Calculated properties

When Al2S2ClBr in Cm, no. 8 is calculated with HSE06+D3, the lattice constant a is 14.12 Å, the unit cell dimension b is 3.672 Å, the cell parameter along the c axis is 6.734 Å, the volumetric mass density is 2.427 g/cm^3, the mean distance to the closest neighbouring atom is 2.206 Å and the β angle of the conventional unit cell is 113.8 °. When Li2PtO3 in C2/m, no. 12 (+2.25% axial strain in the [100] direction) is calculated with r²SCAN, the lattice constant a is 5.312 Å, the unit cell dimension b is 8.912 Å, the cell parameter along the c axis is 5.079 Å, the volumetric mass density is 7.601 g/cm^3, the mean distance to the closest neighbouring atom is 2.057 Å and the shortest Pt–neighbor distance in the first coordination shell is 2.028 Å. As measured, Li2PtO3 (C2/m) has a = 5.184 Å (on the paper's own axes). We ran r²SCAN on MgCuSn in F-43m and found that its lattice constant a is 6.179 Å, its volumetric mass density is 5.816 g/cm^3 and its mean distance to the closest neighbouring atom is 2.675 Å. Experiment gives it a = 6.22 Å. When LaCoNiAs2 in I-4m2, no. 119 (-3% axial strain in the [001] direction) is calculated with PBEsol, the lattice constant a is 4.102 Å, the cell parameter along the c axis is 9.796 Å, the volumetric mass density is 8.188 g/cm^3, the mean distance to the closest neighbouring atom is 2.505 Å, the shortest La–neighbor distance in the first coordination shell is 3.194 Å and the longest La bond length in the first coordination shell is 3.194 Å.